Compound; Space group; Case; Method; Remark; Result; expt.
AlB2-type NbB2; P6/mmm; -; DFT (r2SCAN); -; "D(E) averaged from about 0.2 eV below to about 0.2 eV above E_F 0.327 states/eV per atom; average Fermi velocity 8.532 10⁵ m/s; Hill-averaged shear modulus G_H 212.2 GPa; VRH-averaged elastic modulus E 513.8 GPa; elastic stiffness constant C11 610.4 GPa; elastic stiffness constant C12 120.2 GPa"; Young's modulus 630 GPa
LiBGeO4; I-4; +1.6% biaxial strain in the (001) plane, other dimensions held; HSE06@PBE; -; calculated band gap 6.55 eV; -
rock-salt InSe; Fm-3m; -; PBEsol+D3; -; atomic volume 23.9 Å^3/atom; -
titanium molybdenum nitride TiMoN2; P-6m2; -; DFT (r2SCAN); -; ρλ along the c-axis 63.11 10⁻¹⁶ Ω m²; -
dolomite (CaMgC2O6); -; -; DFT-PBE; -; atomic volume 11.0 Å^3/atom; volume 10.65 Å³/atom (diffraction)
TaW2Mo; F-43m; -; PBE+SOC; -; calculated band gap 0.00 eV; -
NaCl-type CsH; -; -; GW (G0W0 from PBE); -; calculated minimum direct energy gap 4.235 eV; band gap 4.4 eV (at zero pressure)
Ca-Pb compound Ca3Pb; Pm-3m; -; PET-OMAD-S (machine-learned potential); -; ΔH_f -0.42 eV/atom; -
A15 Nb3Ir; -; on the lattice of Nb3Au; DFT (r2SCAN); -; calculated band gap 0.00 eV; unstrained Nb3Ir (Pm-3n): band gap 0 eV (a metal, no gap)
MgCu2-type BaPt2; -; -; DFT (LDA); -; atomic volume 20.1 Å^3/atom; -
fluorite-type PtAl2; Fm-3m; +0.8% biaxial strain in the (110) plane; DFT-PBE; -; atomic volume 17.6 Å^3/atom; unstrained PtAl2 (Fm-3m): volume 17.20 Å³/atom (diffraction)
Ti-Pt compound Ti3Pt; Pm-3n; -; DFT (r2SCAN); doubtful: it includes the strain energy of another functional's geometry; ΔH_f -0.67 eV/atom; -